half-Heusler MnPtSn by rVV10 => formation energy per atom -0.23 eV atom⁻¹
Ba2TiGe2O8 (Cmm2) by r2SCAN0 => formation energy per atom -2.74 eV atom⁻¹
AlB2-type NbB2 (P6/mmm) by r2SCAN meta-GGA => formation energy per atom -0.76 eV atom⁻¹ [experiment: formation enthalpy = -181 kJ/mol, or -0.625 eV/atom (298 K, direct synthesis calorimetry)]
chalcopyrite-type ZnSnP2 by vdW-DF2 => formation energy per atom -0.23 eV atom⁻¹ [experiment: formation enthalpy = -86.6 kJ/mol]
RhSi (P21/c) by GGA-PBEsol => formation energy per atom -0.89 eV atom⁻¹ [experiment: RhSi (P213): formation enthalpy = -122.17 kJ/mol, or -0.63312 eV/atom]
alpha-LiZnPO4 by GGA-PBEsol => formation energy per atom -2.19 eV atom⁻¹
D023 HfAl3 by PBE+D3 => formation energy per atom -0.42 eV atom⁻¹ [experiment: formation enthalpy = -0.384 eV per atom (give or take 0.021, at 300 K, by direct drop calorimetry)]
chalcopyrite AgGaTe2 by SCAN => formation energy per atom -0.27 eV atom⁻¹ [experiment: formation enthalpy = -119.6 kJ/mol, or -0.3099 eV/atom (298 K, EMF)]
olivine-type LiNiPO4 by r2SCAN+rVV10 => formation energy per atom -2.21 eV atom⁻¹
NiAs-type PtSn (P63/mmc) by rVV10 => formation energy per atom -0.53 eV atom⁻¹ [experiment: formation enthalpy = -117 kJ/mol (give or take 0.022, at 298 K, by direct calorimetry)]
La3Se4 (I-43d) by r2SCAN+D3 => formation energy per atom -2.34 eV atom⁻¹ [experiment: formation enthalpy = -1340 kJ/mol (298 K)]
Bi2Fe4O9 (Pbam) by GGA-PBE => formation energy per atom -1.25 eV atom⁻¹
K4Ge(P2S6)2 (C2/c) by r2SCAN meta-GGA => formation energy per atom -0.79 eV atom⁻¹
Hg2SO4 (P2/c) by PBE0 => formation energy per atom -1.02 eV atom⁻¹ [experiment: formation enthalpy = -741.1 kJ/mol (298 K)]
Heusler Ru2MnSi by revPBE => formation energy per atom -0.46 eV atom⁻¹
marcasite CrSb2 by vdW-DF2 => formation energy per atom 0.15 eV atom⁻¹
1:2 ordered perovskite Ba3MgTa2O9 by B3LYP => formation energy per atom -3.29 eV atom⁻¹
η-TiNi3 (P63/mmc) by rVV10 => formation energy per atom -0.49 eV atom⁻¹ [experiment: formation enthalpy = -138.8 kJ/mol, or -0.35964 eV/atom (298 K)]
cubic ZrC by r2SCAN0 => formation energy per atom -1.06 eV atom⁻¹ [experiment: formation enthalpy = -45 kcal/mol (NaCl type)]
scheelite-type LiGdF4 by BEEF-vdW => formation energy per atom -3.86 eV atom⁻¹
AlB2-type HfB2 (P6/mmm) by PBE0 => formation energy per atom -1.09 eV atom⁻¹ [experiment: formation enthalpy = -336.6 kJ/mol (hexagonal, 298 K)]
PbO (P4/nmm) by GGA-PBEsol => formation energy per atom -1.11 eV atom⁻¹ [experiment: formation enthalpy = -219.2 kJ/mol, or -1.136 eV/atom (red form)]
A15 Nb3Pb by HSE06, corrected for spin-orbit coupling => formation energy per atom -0.01 eV atom⁻¹ [experiment: formation enthalpy = -41.6 kJ/mol (high-temperature direct synthesis calorimetry)]
zircon-type HoVO4 by BEEF-vdW => formation energy per atom -3.07 eV atom⁻¹